Compound	Symmetry	Case	experiment	Theory	Remark	Result
double perovskite Ba2CdWO6	-	-	highest zone-centre phonon 845 cm⁻¹ (powder, Raman)	PBEsol	without LO-TO splitting	ω_max(Γ) 839 1/cm
Co6HfZrTiSi6	Fmm2	-	-	HSE06	-	density of states within about 0.4 eV of the Fermi energy 0.308 states/eV per atom
Rh-Mn-In compound Rh2MnIn	P4/mmm	spin spiral with a rotation angle of 120°	-	PBEsol	-	calculated energy gap 0.00 eV
Ni-Pd-In compound Ni4Pd3In3	P2/m	using the Ni4Cu3In3 cell parameters	-	HISS	doubtful: a control may not isolate what it is meant to, or may not be quite as described	density of states within about 0.2 eV of the Fermi energy 0.323 states/eV per atom
orthorhombic BaSi2	-	-	BaSi2 (Pnma): smallest direct gap 1.39 eV (film, 500 nm, 295 K, direct absorption edge from photocurrent spectrum)	HSE06	-	calculated lowest direct bandgap 1.484 eV
Fe-Pb compound Fe5Pb	P-3m1	-	-	r2SCAN	-	net magnetization 2.24 Bohr magnetons per atom
Hf4ZrN4 (hafnium zirconium nitride)	I4/m	-	-	r2SCAN	-	c33 412.4 GPa; c44 116.8 GPa; Poisson's ratio from the Hill-averaged bulk and shear moduli 0.275; longitudinal sound velocity v_l (polycrystalline) 5.766 km/s; aggregate shear-wave velocity V_S 3.214 km/s; θ_D from elastic constants 453.3 K
CsAuC2 (cesium gold carbide)	P42/mmc	-	-	TM	-	electron band mass 0.34 m₀
MgSn4Te5 (magnesium tin telluride)	I4/m	-	-	HSE06	-	calculated energy gap 0.33 eV
InAlBP3	Imm2	-	-	PBEsol	-	calculated lowest direct bandgap 0.416 eV
SiSb4Se7	P-3m1	-	-	r2SCAN+rVV10	-	calculated lowest direct bandgap 0.164 eV
Sn3Hg3Se5Te	P3m1	-	-	M06-SX	-	calculated energy gap 0.00 eV
TiS2O6	P-3m1	-	-	HSE06+D3(BJ)	-	calculated lowest direct bandgap 3.337 eV; median photon energy of the optical transitions 6.356 eV
W-Rh-Ni compound WRhNi2	I4/mmm	-0.5% equibiaxial strain in (100)	-	r2SCAN	-	Fermi-surface average of v_F 3.448 10⁵ m/s; elastic strain energy 0.602 meV/atom; mean in-plane stress σ_∥ (positive = tensile) -1.552 GPa
Au5Cu3	P4/mmm	-	-	HSE06	-	formation energy per atom -0.07 eV per atom
HfSn4S4Se6	P3m1	+1% equibiaxial strain in (0001)	-	GW (G0W0 from PBE)	-	calculated energy gap 1.21 eV